Simulation summary

Task: estimate the GGA-PBEsol result for Sc2FeGaC (P4/mmm).
Answer: V/N 14.6 Å³/atom

Task: estimate the r²SCAN result for Cu2AuInTiSe4 (P-42m).
Answer: formation energy per atom -0.50 eV/atom

Task: estimate the r²SCAN result for NbRh (No. 123).
Answer: formation energy per atom -0.46 eV/atom

Task: estimate the GGA-PBEsol result for Hf2V2C3N (R-3m).
Answer: electronic DOS in a window of about ±0.2 eV centered on the Fermi energy 0.373 states/eV per atom, shear modulus (VRH average) 179.5 GPa, E_VRH 443.7 GPa, elastic tensor component C11 498.0 GPa, elastic tensor component C12 116.9 GPa and elastic tensor component C13 206.4 GPa

Q: What does r²SCAN give for Ba2VInAl2S8 (No. 111)?
A: The elastic tensor component C44 is 13.14 GPa, the largest on-site spin moment is 1.796 μB, the ν_H is 0.283, the polycrystalline P-wave velocity is 4.130 km s⁻¹, the transverse acoustic velocity v_T in polycrystalline form is 2.272 km s⁻¹ and the Debye temperature (elastic) is 251.0 K.

Q: What does optB88-vdW give for Ti2Mo2CN (Imm2)?
A: The V/N is 12.8 Å³/atom.

Q: What does GGA-PBEsol give for Sr3Mg2P4 (No. 12) ((100) plane strained biaxially by +1%)?
A: The E_strain is 1.567 meV atom⁻¹ and the avg. in-plane stress (+ = tension) is 1.130 GPa.

Task: estimate the mBEEF result for HfZrRu2N4 (No. 156).
Answer: electronic DOS in a window of about ±0.2 eV centered on the Fermi energy 0.323 states/eV per atom

Task: estimate the GGA-PBEsol result for Li2YAsO4 (P2/m).
Answer: harmonic average of the effective mass of holes over crystal directions 0.681 m₀ and optical transition energy (median) 6.127 eV

Q: What does rev-vdW-DF2 give for In2AlGa3Se6 (No. 2) (P-1 ordering, 20% unlike pairs)?
A: The computed energy gap is 0.77 eV.

Task: estimate the r²SCAN result for GaAlAsSb (Pmc21).
Answer: computed E_g (direct) 0.518 eV

Task: estimate the DFT-LDA result for MgPt2 (No. 227).
Answer: V/N 16.7 Å³/atom

Q: What does GGA-PBEsol give for Co2PdSi2 (No. 127)?
A: The formation energy per atom is -0.62 eV/atom.

Task: estimate the GGA-PBEsol result for orthorhombic CaTiO3 (No. 62).
Answer: unit-cell parameter a 5.442 Å, b 7.602 Å, c-axis length 5.344 Å, mass per unit volume 4.084 g/cc, avg. NN distance r_NN 2.027 Å and shortest Ti nearest-neighbor distance 1.949 Å
When it is measured, a = 3.8 Å (perovskite, pseudocubic cell, true symmetry lower, on the paper's own axes) and the density is 4 g/cm³.

Task: estimate the DFT-LDA result for U2IrC2 (No. 139).
Answer: V/N 14.3 Å³/atom
When U2IrC2 (I4/mmm) is measured, the volume is 15.12 Å³/atom (diffraction).

Task: estimate the HSE result for MoRu3Si2 (No. 123).
Answer: electronic DOS in a window of about ±0.2 eV centered on the Fermi energy 0.245 states/eV per atom

Q: What does r²SCAN give for SrMnSn (P4/nmm) (at 1 GPa)?
A: The unit-cell parameter a is 4.647 Å, the c-axis length is 7.630 Å, the mass per unit volume is 5.266 g/cc, the avg. NN distance r_NN is 3.020 Å, the minimum first-shell distance around Sn is 2.829 Å and the first-shell Sn bond distance (max.) is 2.829 Å.
In experiments on SrMnSn (P4/nmm) at ambient pressure, a = 4.65, c = 7.74 Å (diffraction).

Q: What does mTASK give for MgMnTeO6 (P312) (at 8 GPa) (remark: not the ground state)?
A: The computed energy gap is 2.53 eV.

Q: What does OFR2 give for InGaAs2 (No. 123)?
A: The electronic DOS in a window of about ±0.4 eV centered on the Fermi energy is 0.553 states/eV per atom.

Q: What does PET-OMat-S (machine-learned potential) give for CaCuZn2Se4 (No. 121) (remark: without LO-TO splitting)?
A: The top zone-centre optical mode is 211 cm-1.

Q: What does HSE give for TlZnSbBr6 (P312) (on the lattice of TlCdSbBr6)?
A: The computed E_g (direct) is 3.458 eV and the harmonic average of the effective mass of holes over crystal directions is 3.210 m₀.

Q: What does PET-OMat-S (machine-learned potential) give for Pd2Cu2Sn (No. 12) (remark: without LO-TO splitting)?
A: The top zone-centre optical mode is 191 cm-1.

Q: What does v2-sregTM give for monoclinic CaSi2O5?
A: The effective mass of electrons is 0.46 m₀.

Q: What does DFT-LDA give for Na2PbI4 (No. 74)?
A: The computed energy gap is 1.26 eV.